Simulation summary

LiSbTe2 (space group P-3m1, no. 164), -3% axial strain in the [0001] direction by MACE-MPA-0 (machine-learned potential) (remark: without LO-TO splitting) -> ω_max(Γ) 224 cm-1
In2TeN (space group Imma, no. 74) by MACE-MPA-0 (machine-learned potential) (remark: without LO-TO splitting) -> ω_max(Γ) 457 cm-1
zinc monoselenide (space group F-43m, no. 216), at the lattice parameters of ZnS by PBEsol (remark: without LO-TO splitting) -> ω_max(Γ) 269 cm-1 [measured: unstrained ZnSe (zincblende, F-43m): highest zone-centre phonon = 207 cm⁻¹ (Raman scattering)]
LuGaAl2O6 (space group R3) by MACE-MPA-0 (machine-learned potential) (remark: without LO-TO splitting) -> ω_max(Γ) 679 cm-1
GaAlSeO6 (space group P-421m) by PBE (remark: without LO-TO splitting) -> ω_max(Γ) 775 cm-1
IrCuAl (space group F-43m, no. 216) by PBEsol (remark: without LO-TO splitting) -> ω_max(Γ) 279 cm-1
titanium(IV) oxide (space group P3_121, no. 152) by PBE (remark: without LO-TO splitting) -> ω_max(Γ) 953 cm-1 [measured: TiO2 (rutile, P42/mnm): highest zone-centre phonon = 826 cm⁻¹ (Raman-active B2g mode)]
TaTiAl6 (space group P-6m2) by EAM (force field) (remark: without LO-TO splitting) -> ω_max(Γ) 297 cm-1